DFT results

1. rhombohedral Li2Ca2S3 (space group R-3m): r2SCAN+rVV10 magnetic moment 0.00 μB per atom
2. monoclinic KFeSe2 (space group C2/c): r2SCAN density-of-states mass of the electrons 5.099 mₑ, electron mass in the lightest direction 2.324 mₑ, electron mass in the heaviest direction 13.49 mₑ, electrons' distance to the next band at their edge 0.12 eV, density-of-states mass of the holes 1.952 mₑ, hole mass in the lightest direction 0.654 mₑ
3. orthorhombic NaOsO2Cl2 (space group Amm2): r2SCAN volume 18.1 Å³ per atom
4. monoclinic CaY2Te2Br4 (space group C2/m): HSE06 calculated band gap 2.56 eV
5. monoclinic Ca2Pt2In (space group C2/c): r2SCAN share of sunlight that a flat surface absorbs 43 %, plasmonic quality −ε1/ε2 at 532 nm 0.22, reflectance at 532 nm 53 %, transmittance of daylight through a film 10 nm thick 30 %, contrast of the reflectance between polarisations at 532 nm 8 points
6. monoclinic Tl2ZnCl4 (space group P21/c): r2SCAN+rVV10 volume 27.8 Å³ per atom
7. tetradymite-type Sb2Te2Se: rev-vdW-DF2 calculated band gap 0.00 eV; vs experiment: band gap = 0.34 eV (296 K, optical transmission)
8. tetragonal NaPb2Br5 (space group I4/mcm): r2SCAN+rVV10 (remark: without LO-TO splitting) highest zone-center phonon 149 cm⁻¹
9. BaPd2As4 (space group I4/mmm): PBEsol logarithmic mean energy of the phonons that couple 6.3 meV, London penetration depth without defects 82 nm, coherence length without defects 287 nm, spread of the superconducting gap over the Fermi surface 70 %, product of λ and the phonons' mean square energy 93 meV²
10. trigonal CsAu3S2 (space group P-3m1), carriers: holes: a thermal average over PBEsol's bands (fitted to HSE06's, with spin-orbit coupling) holes' conductivity mass on HSE06's bands 0.561 mₑ
11. orthorhombic Zr2NbO2N3 (space group Cmcm): HSE06 calculated least direct gap 2.44 eV
12. AgCuI2 (space group F-43m): r2SCAN+D4, averaged at 300 K mean hole mass 0.99 mₑ
13. tetragonal Nb4TcTe4 (space group I4/m): r2SCAN root-mean-square Fermi velocity 2.00 10⁵ m/s
14. cubic PdAg3 (space group Pm-3m): PBEsol with the coupling to phonons Sommerfeld coefficient γ 3.23 mJ/(mol K²)
15. monoclinic Na5AgSb2S6 (space group Pm): derived from a calculation of effective masses (r2SCAN on HSE06's structure, without spin-orbit coupling) ratio of the heavier carrier's mean mass to the lighter one's 1.90
16. AgAlTe2 (space group I-42d): DD-RSH-CAM with spin-orbit coupling calculated excess of the least direct gap over the band gap by DD-RSH-CAM 0.00 eV
17. tetragonal BeP2O6 (space group I41/a): r2SCAN electronic permittivity 2.15
18. α-Hg2MoO4: r2SCAN+rVV10 hole mass in the heaviest direction 4.22 mₑ, holes' distance to the next band at their edge 0.82 eV, electrons' least distance to the next band, among the states near their edge 0.44 eV, holes' least distance to the next band, among the states near their edge 0.58 eV, distance from the electrons' edge to the other spin's 0.00 eV, distance from the holes' edge to the other spin's 0.00 eV
19. rhombohedral Bi2Se3 (space group R-3m): rev-vdW-DF2 volume 29.1 Å³ per atom; vs experiment: volume = 28.38 Å³/atom (diffraction)
20. orthorhombic KBrCl2 (space group Pbca): r2SCAN+rVV10 formation energy -1.26 eV per atom
21. monoclinic SrCdNbN3 (space group Cc): at 0 K, r2SCAN largest clamped Pockels coefficient r 4.77 pm/V, largest clamped n³r 66.4 pm/V, clamped n³r over the permittivity along the field in the best direction 4.66 pm/V
22. tetragonal CsRbBr6 (space group I422): r2SCAN volume 39.8 Å³ per atom
23. Cs2RbAg3As2 (space group R-3m): r2SCAN+rVV10 magnetic moment 0.00 μB per atom
24. RhTe3 (space group Pnma): r2SCAN+D4 spin polarisation of the current, negative for the minority spin 0.0 %, root-mean-square Fermi velocity 4.78 10⁵ m/s, lowest plasma frequency of any direction 1.20 eV, highest plasma frequency 4.16 eV, resistivity times mean free path 35.8 10⁻¹⁶ Ω m², resistivity times mean free path, along the best axis 14.9 10⁻¹⁶ Ω m²
25. orthorhombic CsI2Br (space group Pnma): r2SCAN+rVV10 hole mass in the heaviest direction 11.73 mₑ, holes' distance to the next band at their edge 0.09 eV, electrons' least distance to the next band, among the states near their edge 0.00 eV, holes' least distance to the next band, among the states near their edge 0.00 eV, mean mass of the heavier carrier 4.78 mₑ, ratio of the heavier carrier's mean mass to the lighter one's 2.08
26. cubic GeP4Br4 (space group F-43m): r2SCAN volume 39.2 Å³ per atom
27. triclinic Ti(N3)Cl3 (space group P-1): r2SCAN+D4 density 2.28 g/cm³, energy above competing phases 274 meV/atom
28. NaTaSe2 (space group P63/mmc): r2SCAN density 7.45 g/cm³, energy above competing phases -5 meV/atom, cohesive energy 4.62 eV/atom
29. rhombohedral LaAlH6 (space group R-3m), temperature: 300, doping: 19: a constant relaxation time in r2SCAN with spin-orbit coupling Seebeck coefficient with 10¹⁹ electrons per cm³ at 300 K from the bands alone -327 μV/K, Seebeck coefficient with 10¹⁹ holes per cm³ at 300 K from the bands alone 409 μV/K
30. polar orthorhombic ZrO2: r2SCAN volume 11.4 Å³ per atom; vs experiment: volume = 11.28 Å³/atom (diffraction)
31. tetragonal AuInO2 (space group I-42d): PBEsol density 8.86 g/cm³, states at Fermi level 0.21 per eV per atom
32. vacancy-ordered double perovskite Rb2TiBr6: r2SCAN+rVV10 density 4.13 g/cm³, energy above competing phases -68 meV/atom, cohesive energy 3.43 eV/atom